First-principles data

LDA predicts that Y2InN3 (P-3m1) has a second-order elastic constant C33 of 328.8 GPa, a second-order elastic constant C44 of 87.31 GPa, a νH of 0.267, a longitudinal wave velocity of the polycrystalline aggregate of 6.786 km/s, a shear sound speed (polycrystalline) of 3.824 km/s and a Debye temperature from elastic wave velocities of 534.9 K.
GFN1-xTB (tight binding) predicts that Bi3Te2Se (P3m1) (-0.8% (0001) biaxial strain) has a strain energy per atom of 0.688 meV per atom and a half-trace of the in-plane stress tensor (compression negative) of -0.461 GPa.
PBE predicts that MgCN2 (R-3m) has an atomic volume of 11.2 Å^3/atom.
PBE predicts that YPd3N2I2 (Cc) has a heat of formation of -0.20 eV atom⁻¹.
PBE gives Ge2ZrTiO6 (Pmm2) (remark: doubtful) a reciprocal of the direction-averaged inverse hole effective mass of 0.724 m_0.
PBE predicts that TaNb3P4 (P1) (P1 atomic arrangement with 44% mixed pairs) has a volumetric mass density of 7.596 g/cm3, a mean nearest-neighbor separation of 2.538 Å, a lattice parameter a of 6.183 Å, a lattice parameter b of 6.683 Å and a length of lattice vector c of 7.471 Å.
PBEsol gives Mg2ScTa (Pmm2) ((001) biaxial strain, ε∥ = +2%, ε⊥ = 0) a calculated E_gap of 0.00 eV.
rev-vdW-DF2 gives α-AuO2F6 (uniaxial [100] strain of -3%, laterally clamped) a strain energy per atom of 2.496 meV per atom and a σ_uniaxial (tensile > 0) of -1.162 GPa.
PBEsol gives Zn4Se3Te (P3m1) (remark: without LO-TO splitting) an ω_max(Γ) of 234 cm⁻¹.
Measurements on unstrained AlAs (F-43m) find a volume of 22.67 Å³/atom (diffraction). r2SCAN predicts that wurtzite AlAs (P63mc) (+3% (0001) biaxial strain) has an atomic volume of 24.0 Å^3/atom.
Measurements on unstrained Li2WO4 (R-3) find an optical gap of 4.1 eV (direct allowed Tauc fit, UV-Vis Kubelka-Munk Tauc plot). HSE06@PBE gives Li2WO4 (Fd-3m) (+1.2% (001) biaxial strain) a calculated E_gap of 6.51 eV.
PET-OMat-S (machine-learned potential) gives Ti3C2Ta (P63/mmc) an incompressibility of 170 GPa.
LDA predicts that Li2TaOsO6 (R3) (+1.2% biaxial strain in the (0001) plane) has an electronic density of states near the Fermi level (within about 0.2 eV) of 0.535 states/eV per atom, a spin polarization around the Fermi energy of 31.63 % and a maximum atom-resolved spin moment of 0.957 μ_B.
PBEsol+D3(BJ) gives AuBiCl4 (Cmmm) (pressure: 3 GPa) a calculated smallest valence-to-conduction band gap at the same k-point of 1.007 eV.
r2SCAN gives Sc4Y3N7 (C2/m) an atomic volume of 12.8 Å^3/atom.
PBEsol predicts that Na2ClI (R-3m) has a calculated E_gap of 2.76 eV.